We ran r2SCAN on Y2Ge2Te7 (space group C2/m) (remark: doubtful: it relaxed to a cell whose proportions differ from the given one's by over 8%) and found that its volume is 37 Å³ per atom. When LaZnSi (space group P-6m2) is calculated with r2SCAN, the volume is 23 Å³ per atom. We ran vdW-DF-C09 on AuCN (space group R3m) and found that its volume is 17 Å³ per atom. When Na2Li2MgZnTe4 (space group Cm) (+1.2% uniaxial strain along [010]) is calculated with r²SCAN+rVV10, the volume is 27 Å³ per atom. When Y6P2SbAs3 (space group Cm) is calculated with r2SCAN, the volume is 25 Å³ per atom. We ran r2SCAN on Ga2CrTeO8 (space group Cmmm) (-2.4% biaxial strain in the (001) plane) and found that its volume is 10 Å³ per atom. We ran r2SCAN on TaNbC2 (space group Pm) and found that its volume is 11 Å³ per atom. Experimentally, CoFe (Pm-3m) has a volume of 11.66 Å³/atom (diffraction). We ran PBEsol on B2 CoFe (space group Pm-3m) and found that its volume is 11 Å³ per atom. We ran PBEsol on Sn6Ge7C3 (space group Pm) and found that its volume is 24 Å³ per atom. When V4Co5Sb5 (space group I-4) ((100)-plane biaxial strain: +1%) is calculated with r2SCAN, the volume is 17 Å³ per atom. When Li3ZnSc8Ni4 (space group I4/mmm) is calculated with r2SCAN, the volume is 18 Å³ per atom. We ran r2SCAN on InGa6As6Sb (space group R3m) (under 4 GPa pressure) and found that its volume is 23 Å³ per atom. We ran rev-vdW-DF2 on VOBr2 (space group Immm) (antiferromagnetic order between adjacent (001) planes) and found that its volume is 21 Å³ per atom. Experiment gives BaCu2O2 (I41/amd) a volume of 16.48 Å³/atom (diffraction). We ran PET-MAD-S 1.6+D3(BJ) (machine-learned potential) on BaCu2O2 (space group I41/amd) and found that its volume is 16 Å³ per atom. When C8H7BrO2Ru (P-1) at ambient pressure is measured, the volume is 12.71 Å³/atom (298 K, diffraction). We ran r²SCAN+D3(BJ) on C8H7BrO2Ru (space group P-1) (under 4 GPa pressure) and found that its volume is 10 Å³ per atom. When TaIr2Co (space group Ama2) is calculated with SevenNet-0 (machine-learned potential), the volume is 14 Å³ per atom.